Computed values

According to PBE, Sc2H3P3O9 (space group P63/m) has a lattice constant a of 8.543 Å and a lattice parameter c of 7.801 Å. In experiments on it, a = 8.306, c = 7.697 Å (293 K, diffraction).
At the PBE level, a gallium atom occupying a silicon lattice site (site 3 of 4) in Sn3Si5Ge8 (space group Pmm2) (on 1 of 10 sublattice sites) shows a lattice constant a of 4.125 Å, a cell length b of 8.191 Å, a lattice parameter c of 11.77 Å, a ⟨dNN⟩ (dopant site, 4-fold coordination) of 2.496 Å and a ΔV/V (per-atom volumes) of 0.353 %.
According to PBEsol, HfMoN2 (space group P-6m2) has a lattice constant a of 2.928 Å, a lattice parameter c of 5.766 Å, a D_calc of 11.73 g/cm^3, an average nearest-neighbor distance of 2.189 Å and a smallest interatomic separation of 2.155 Å.
At the PBEsol level, a (0001) surface slab of Mg3Au (slab thickness of about 8 Å) shows a lattice constant a of 4.646 Å, an average nearest-neighbor distance of 2.753 Å and a height difference Δz between the highest and lowest atoms of 6.920 Å.
According to PBEsol, L21 TiRu2Al has a lattice constant a of 6.026 Å.
At the PBE level, a manganese atom occupying a titanium lattice site in TiTaNbC3 (space group P3m1) (on 1 of 4 sublattice sites) shows a lattice constant a of 3.131 Å, a lattice parameter c of 7.634 Å, a ⟨dNN⟩ (dopant site, 6-fold coordination) of 2.161 Å and a ΔV/V (per-atom volumes) of -1.000 %.
At the PBEsol level, a (110) surface slab of CdTe (slab thickness of about 9 Å) shows a lattice constant a of 4.589 Å, a cell length b of 6.489 Å, an average nearest-neighbor distance of 2.765 Å and a height difference Δz between the highest and lowest atoms of 7.369 Å.
At the rev-vdW-DF2 level, 2H-WTe2 (space group P63/mmc) shows a lattice constant a of 3.549 Å, a lattice parameter c of 14.12 Å, a D_calc of 9.465 g/cm^3, an average nearest-neighbor distance of 2.743 Å and an average layer-to-layer distance of 7.059 Å. Experimentally, WTe2 (orthorhombic, Pmn21) has a density of 9.44 g/cm³.